Simulation summary

Within PBE+D3(BJ), a nanosheet of monoclinic Pt1 S2 Se2 Sn1 (space group P2/m) (1 layer) is found to have a calculated smallest direct gap of 1.516 eV. Within r²SCAN+rVV10, rutile TiO2 (space group P42/mnm) is found to have a calculated smallest direct gap of 2.223 eV. As measured, it has a smallest direct gap of 3.2 eV (rutile). A (0001)-oriented surface of low quartz (silica) (5.4 Å film) was studied in PBE+D3(BJ), where its calculated smallest direct gap equals 3.848 eV. Experimentally, bulk SiO2 (P42/mnm) has an optical gap of 8.75 eV (single crystal, 290 K, optical absorption threshold). Within HSE06 hybrid DFT, the (1 1 0) cubic gallium nitride surface (9.7 Å film) is found to have a calculated smallest direct gap of 2.689 eV. In the lab, bulk GaN (zincblende, F-43m) shows a band gap of 3.3 eV (0 K).